DFT results

[rSCAN] BaSr₂Cl₆ in P-6, #174: calculated bandgap = 5.05 eV
[LDA] TiCrC₂ in R-3m, #166, (11-20) face, thickness t = 8.8 Å (remark: doubtful): density of states within about 0.2 eV of the Fermi energy = 0.472 states/eV per atom
[PBE] MnAuSb in F-43m (remark: not the ground state): density of states within about 0.4 eV of the Fermi energy = 0.498 states/eV per atom, spin polarisation in the vicinity of the Fermi level = -41.44 %, largest single-site spin moment (m_max) = 4.143 Bohr magnetons; vs measured: ordered moment = 4.2 μB (for Mn)
[HSE06@PBE] wurtzite CdTe, (10-10) face, thickness t = 8.1 Å: electron affinity χ = 3.77 eV; vs measured: CdTe (F-43m): electron affinity = 4.5 eV (300 K)
[r2SCAN] ordered Sn₀.₀₆₂₅Si₀.₂₅Ge₀.₆₈₇₅ in Pm, #6: cell volume per atom = 22.7 Å3/atom
[PBEsol] ordered Cd₀.₅Hg₀.₅S in P3m1, #156, Cl-for-S substitution (Cl_S) (next to 1 Cd and 3 Hg), 1 of 18 replaced: unit cell dimension a = 4.171 angstrom, c-axis lattice parameter = 6.792 angstrom, average bond length at the dopant site (4 nearest neighbors) = 2.854 angstrom, volumetric strain based on volume per atom = 1.712 %
[revPBE] GeSnO4 in P21/c, (001) surface, 7.7 Å film: electron affinity χ = 5.76 eV
[AM05] theta-Al₂O₃, (0 0 1) face, thickness t = 10.9 Å (remark: doubtful: it includes the strain energy of another functional's geometry): specific surface energy = 1.51 J/m^2; vs measured: Al2O3 (phase not stated): mean surface energy = 0.905 J/m² (polycrystal)